- GaAg2TlTe4 (#82): HSE06+D3 theoretical direct band gap 0.75 eV, crystallographic density D_x 6.66 g/cm^3, formation energy ΔE_cp relative to the most competing phases 66 meV atom⁻¹
- Ruddlesden-Popper TiSr2O4 (#139), neutral missing O atom, O-rich conditions: DFT-r2SCAN formation enthalpy 5.5 eV
- orthorhombic TlNO3: DFT-r2SCAN theoretical bandgap energy 3.4 eV
- In2CuPS2 (#8): DFT-HSE06 theoretical direct band gap 1.15 eV, theoretical band gap including spin-orbit coupling 1.14 eV, crystallographic density D_x 4.67 g/cm^3, formation energy ΔE_cp relative to the most competing phases 25 meV atom⁻¹
- GaGeSe (#166): r2SCAN+D4 bulk modulus K 37 GPa
- TaV2W2Si10 (I4/mmm): DFT-r2SCAN bulk modulus K 206 GPa
- rock-salt SrTe (Fm-3m): r2SCAN+rVV10 crystallographic density D_x 4.81 g/cm^3, formation energy ΔE_cp relative to the most competing phases -337 meV atom⁻¹, cohesive energy 4.25 eV atom⁻¹; vs experiment: density 4.83 g/cm³ (rock-salt), cohesive energy 165 kcal/mol
- (1 0 2) AlPt2CaSi surface (#129): DFT-r2SCAN specific surface energy 1.2 J m⁻²
- GaCdCuS3 (#8): DFT-r2SCAN E_form -0.7 eV atom⁻¹
- Ca12V7MoO32 (P1): DFT-r2SCAN shear modulus μ 33 GPa, Young modulus 89 GPa
- Nb2SrO4 (#57): r2SCAN+rVV10 mean atomic volume 13 Å3/atom
- NiZr3C (#63): DFT-r2SCAN crystallographic density D_x 6.83 g/cm^3, formation energy ΔE_cp relative to the most competing phases 24 meV atom⁻¹, cohesive energy 6.47 eV atom⁻¹, density of states at the Fermi level 0.61 per eV per atom
- cubic NiP2 (#205), N interstitial: DFT-r2SCAN interstitial nitrogen binding energy -2.49 eV, relaxation volume of one N interstitial 13.3 Å³, net cell magnetic moment change ΔM for one added N atom 0.00 Bohr magnetons
- BiPm15Se8O48 (#1): DFT-HSE06 (remark: 4f levels left out) theoretical bandgap energy 4.5 eV
- TlBSe3 (#9): DFT-r2SCAN mean atomic volume 25 Å3/atom; vs experiment: volume 24.00 Å³/atom (diffraction)
- (1 0 -1) K2Si2O5 surface (#15): DFT-r2SCAN ionization potential (IP) 3.4 eV
- trirutile Ta2NiO6: r2SCAN+U+rVV10 mean atomic volume 11 Å3/atom; vs experiment: volume 11.33 Å³/atom (diffraction)
- Co3In2O8 (C2/m): DFT-r2SCAN degree of elongation of the equilibrium particle shape 1.02, degree of flatness of the equilibrium particle shape 1.06, weighted surface energy of the Wulff shape 1.313 J m⁻², nanoparticle formation energy (size 5 nm) -1.361 eV atom⁻¹
- (11-22) Al5W surface (#182): DFT-r2SCAN specific surface energy 1.7 J m⁻²
- T2-Al2MgC2, neutral missing Al atom: r2SCAN with the RPA's correction aluminum vacancy energy E_vac with the random-phase approximation (RPA) correction 4.85 eV
- Pt2Y5O12 (#12): DFT-r2SCAN (remark: the magnetic order is undecided) magnetic moment per atom 0.1 μB per atom
- SnGa2Te (#122): r2SCAN+rVV10 crystallographic density D_x 5.42 g/cm^3, formation energy ΔE_cp relative to the most competing phases 41 meV atom⁻¹, cohesive energy 3.15 eV atom⁻¹
- ZnDyKO3 (#63): DFT-HSE06 crystallographic density D_x 5.29 g/cm^3, formation energy ΔE_cp relative to the most competing phases 104 meV atom⁻¹
- PbGeO3 (#148): DD-RSH-CAM with spin-orbit coupling theoretical difference between the lowest direct and fundamental band gaps (E_dir − E_g) in DD-RSH-CAM 0.30 eV
- L21 VCo2Si: DFT-r2SCAN largest atomic magnetic moment 1.20 Bohr magnetons, volume magnetization μ_0M 0.78 T, abs(P(E_F)) 100 %, energy change from FM to the most stable non-FM ordering 99 meV per magnetic atom
- Bi3SbS6 (P21/m), (10-1) surface: r2SCAN+D4 specific surface energy 0.3 J m⁻²
- HfSe3 (#11): r2SCAN+rVV10 theoretical direct band gap 0.82 eV
- CrSi2-type Sn2Hf: r2SCAN+rVV10 mean atomic volume 22 Å3/atom
- (1 0 0) AgLaTe2 surface (#10): r2SCAN+rVV10 specific surface energy 0.3 J m⁻²
- Mo2Th2C3 (#12): DFT-r2SCAN magnetic moment per atom 0.0 μB per atom
- Ir2Zr2Ca (#139): DFT-r2SCAN crystallographic density D_x 10.11 g/cm^3, formation energy ΔE_cp relative to the most competing phases 166 meV atom⁻¹, cohesive energy 6.14 eV atom⁻¹, density of states at the Fermi level 0.64 per eV per atom
- GaFe7 (#139): DFT-r2SCAN E_form -0.1 eV atom⁻¹